First-principles data

In₄Se₃ (Pnnm) by revTPSS → longitudinal sound speed 3.08 km s⁻¹, shear-wave speed 1.71 km s⁻¹, characteristic Debye temperature Θ 187 K [experiment: longitudinal speed of sound = 3.15 km/s (polycrystal, ultrasonic measurement), transverse speed of sound = 1.81 km/s (polycrystal, ultrasonic measurement), Debye temperature = 198 K (from elastic constants, ultrasonic pulse-echo)]
wulfenite (PbMoO₄) by HSE06 (remark: the highest of several in any direction) → wavenumber of the LO mode at the zone centre 921 cm⁻¹
double perovskite Sr₂InNbO₆ (P2₁/c) by PBEsol → high-frequency dielectric constant 4.76
NaCl by revPBE+D3 → longitudinal sound speed 4.67 km s⁻¹, shear-wave speed 2.73 km s⁻¹, characteristic Debye temperature Θ 317 K [experiment: longitudinal speed of sound = 4.528 km/s (NaCl structure, polycrystal, derived from elastic constants and density, VRH average), transverse speed of sound = 2.591 km/s (NaCl structure, polycrystal, derived from elastic constants and density, VRH average), Debye temperature = 281 K (representative value)]